Calculated properties

HSE06 hybrid DFT gives ZrTi3Pd4In2Sb2 [C2, #5] a calculated density of 7.889 g/cc, a mean NN distance of 2.663 angstrom, a lattice parameter along the a axis of 8.755 angstrom, a unit cell dimension b of 12.45 angstrom, a unit-cell edge length c of 6.183 angstrom and a conventional unit-cell parameter β of 134.9 °.
BEEF-vdW predicts that Si5C2Sn3 [Cm, #8] (remark: doubtful: it includes the strain energy of another functional's geometry) has a formation energy per atom of 0.38 eV atom⁻¹.
HISS predicts that Fe3SiO [Cmcm, #63] has a total magnetic moment per atom of 1.90 μB per atom.
PET-OMAD-S (machine-learned potential) predicts that PbS (lead monosulfide) [Amm2, #38] (+1% biaxial strain in the (001) plane) (remark: doubtful: it relaxed to a cell whose proportions differ from the given one's by over 8%) has a volume per atom of 29.1 A^3/atom. Experiment gives unstrained PbS (Fm-3m) a volume of 26.06 Å³/atom (250 K, diffraction).